Computed values

Task: estimate the HISS result for Ni$_{2}$Te (space group Cmcm).
Answer: calculated band gap 0.0 eV

Q: What does DFT-HSE06 give for Nb2Rh2InSb (space group I-42d)?
A: The calculated band gap is 0.9 eV.

Q: What does DFT-PBEsol give for anti-CdI2-type Ti$_{2}$O (+1% uniaxial strain along [0001])?
A: The calculated band gap is 0.0 eV.

Task: estimate the DFT-HSE06 result for Ag$_{2}$AlInO$_{4}$ (space group P2/m).
Answer: calculated band gap 2.1 eV

Q: What does SCAN give for Sb$_{2}$TeO$_{6}$ (space group Ccce)?
A: The calculated band gap is 1.4 eV.

Q: What does TASK give for C$_{8}$H$_{32}$B$_{6}$CrO$_{2}$ (space group P2$_{1}$/c) (at 4.5 GPa) (remark: not the ground state; doubtful: the run may have ended in a false, metastable or unconverged electronic or spin state)?
A: The calculated band gap is 1.6 eV.

Q: What does DFT-HSE06 give for Ta$_{5}$C$_{3}$P$_{2}$ (space group R$\bar{3}$m) (-3% uniaxial strain along [0001])?
A: The calculated band gap is 0.0 eV.

Task: estimate the DFT-HSE06 result for KU$_{2}$Te$_{6}$ (space group Immm) (+0.75% uniaxial strain along [001]).
Answer: calculated band gap 0.0 eV

Task: estimate the RS-DDH result for Zn$_{2}$AlNO$_{2}$ (space group Cmc2$_{1}$).
Answer: calculated band gap 3.8 eV

Q: What does GW (G0W0@r2SCAN) give for cubic PbTiO$_{3}$ (space group Pm$\bar{3}$m)?
A: The calculated band gap is 3.2 eV.

Q: What does DFT-HSE06 give for TlZn2I5 (space group C2) (on the lattice of CsZn2I5)?
A: The calculated band gap is 4.0 eV.

Task: estimate the DFT-HSE06 result for Sn$_{2}$ZrS$_{3}$Te$_{3}$ (space group P3m1) (-0.8% uniaxial strain along [11-20]).
Answer: calculated band gap 0.0 eV

Q: What does DFT-r2SCAN give for ErTiSi (space group P4/nmm)?
A: The calculated band gap is 0.0 eV.

Q: What does DFT-PBEsol give for MgNi$_{2}$ (space group Pnma)?
A: The calculated band gap is 0.0 eV.

Task: estimate the DFT-HSE06 result for Cd3Al2O6 (space group R3m).
Answer: calculated band gap 1.1 eV

Task: estimate the AM05 result for BaGeAs$_{2}$O$_{8}$ (space group C2/m).
Answer: calculated band gap 3.1 eV

Q: What does DFT (LDA) give for CsBaP (space group P4/nmm)?
A: The calculated band gap is 0.9 eV.

Task: estimate the rVV10 result for Sr$_{4}$In$_{2}$Hg$_{6}$Sn$_{3}$Ge$_{5}$ (space group Fmm2).
Answer: calculated band gap 0.0 eV

Q: What does DFT-HSE06 give for La2AgAs2O (space group C2/m) (+0.8% uniaxial strain along [001])?
A: The calculated band gap is 0.5 eV.

Q: What does DFT-HSE06 give for CaPtInSn (space group Cmc2$_{1}$) (at 2 GPa)?
A: The calculated band gap is 0.0 eV.

Task: estimate the DFT (LDA) result for Co$_{3}$Al (space group P4/mmm).
Answer: calculated band gap 0.0 eV

Q: What does HSE06+D3 give for CSe$_{2}$ (space group P4$_{2}$/mnm) (started as P42/mnm)?
A: The calculated band gap is 3.3 eV.

Q: What does HSEsol give for Ga$_{5}$Al$_{3}$TeSe$_{7}$ (space group P3m1) (at 6 GPa)?
A: The calculated band gap is 0.6 eV.

Q: What does HISS give for FeCo$_{6}$Pd (space group Pmm2)?
A: The calculated band gap is 0.0 eV.

Q: What does HSE12 give for K$_{2}$AgYb$_{3}$S$_{6}$ (space group C2/m) (remark: doubtful: a missing or small moment may come from starting with too little spin, or none)?
A: The calculated band gap is 0.0 eV.

Task: estimate the PBEsol+DMFT result for Co$_{3}$Pt$_{2}$ (space group P$\bar{3}$m1) (+1.5% biaxial strain in the (0001) plane, other dimensions held).
Answer: calculated band gap 0.0 eV

Task: estimate the DFT (LDA) result for Pb$_{4}$Cd$_{2}$Se$_{5}$Te (space group P$\bar{3}$m1) (remark: doubtful: the gap is so narrow that the bands may be crossed or inverted).
Answer: calculated band gap 0.1 eV

Task: estimate the GW (G0W0@r2SCAN) result for Sc$_{6}$InBAl$_{4}$N$_{12}$ (space group Cm).
Answer: calculated band gap 3.0 eV

Q: What does HSE06+D3(BJ) give for Cu$_{3}$PO$_{4}$ (space group P$\bar{3}$m1)?
A: The calculated band gap is 1.9 eV.

Task: estimate the DFT-PBEsol result for Cd7HgS6Se2 (space group P3m1).
Answer: calculated band gap 0.2 eV

Task: estimate the DFT-r2SCAN result for VCuAl (space group P4/nmm) (-1% biaxial strain in the (100) plane).
Answer: calculated band gap 0.0 eV

Q: What does HSE06+D3 give for Ne (space group P6$_{3}$/mmc) (at 8 GPa)?
A: The calculated band gap is 16.0 eV.
In the lab, Ne (Fm-3m) at ambient pressure shows a band gap of 21.48 eV.